Simulation summary

Compound	Space group	System	Functional	Remark	Result	experimental value
tantalum niobium tungsten carbide TaNb2W3C5	Cm	-	DFT (LDA)	-	electronic density of states near the Fermi level (within about 0.4 eV) 0.388 states/eV per atom	-
Si5C3SnGe	Cm	-	SCAN	-	electronic density of states near the Fermi level (within about 0.4 eV) 0.133 states/eV per atom	-
NbMoS4	-	sheet	DFT-PBE	doubtful	electronic density of states near the Fermi level (within about 0.4 eV) 0.459 states/eV per atom	-
CoCu2Al intermetallic	R-3m	neutral Cu vacancy defect, 36-atom cell	DFT-r2SCAN	-	electronic density of states near the Fermi level (within about 0.4 eV) 0.485 states/eV per atom; degree of spin polarisation around EF -36.93 %; total spin moment ms of the cell 16.45 Bohr magnetons; largest local magnetic moment (spin contribution) 2.003 Bohr magnetons	-
hafnium zirconium nitride HfZr5N6	C2/m	F at the N position (next to 2 Hf and 4 Zr), 8.33% F	PW91	-	electronic density of states near the Fermi level (within about 0.4 eV) 0.329 states/eV per atom	-
ordered Hf0.5Zr0.5C	P4/nmm	neutral antisite Zr on the Hf sublattice, 32-atom cell	DFT-PBEsol	-	electronic density of states near the Fermi level (within about 0.4 eV) 0.151 states/eV per atom	-
copper chromium selenide CuCr2Se4	I41/amd	-	DFT-r2SCAN	-	electronic density of states near the Fermi level (within about 0.4 eV) 0.290 states/eV per atom; degree of spin polarisation around EF 51.71 %; largest local magnetic moment (spin contribution) 2.733 Bohr magnetons	CuCr2Se4 (Fd-3m): ordered moment 2.81 μB (for Cr, neutron diffraction)
ScZr intermetallic	P3m1	W at the Sc position (site 2 of 5), 5% W	DFT-PBE	-	electronic density of states near the Fermi level (within about 0.4 eV) 1.357 states/eV per atom	-